First-principles data

Co7Au (#225)
functional: DFT (PBEsol)
volume: 11.3 Å3/atom

PtCoO2 (R-3m), at 15 GPa
functional: vdW-DF3-opt2
volume: 9.8 Å3/atom

Mg2SiO4 (Fddd)
functional: r2SCAN+D3(BJ)-ATM
volume: 10.3 Å3/atom
measured: Mg2SiO4 (Pnma): volume = 10.34 Å³/atom (diffraction)

NaCl-type gallium telluride
functional: DFT (LDA)
volume: 24.1 Å3/atom
measured: GaTe (C2/m): volume = 29.94 Å³/atom (diffraction)

CaYSeS (#160)
functional: hybrid DFT (HSE06)
volume: 23.1 Å3/atom

Sc2Pt2Ni2ZnIn (#115)
functional: DFT (r2SCAN)
volume: 15.6 Å3/atom

MgCdZnTe3 (#160)
functional: DFT (PBEsol)
volume: 31.8 Å3/atom

PtPd2Tl (#12)
functional: hybrid DFT (HSE06)
volume: 16.5 Å3/atom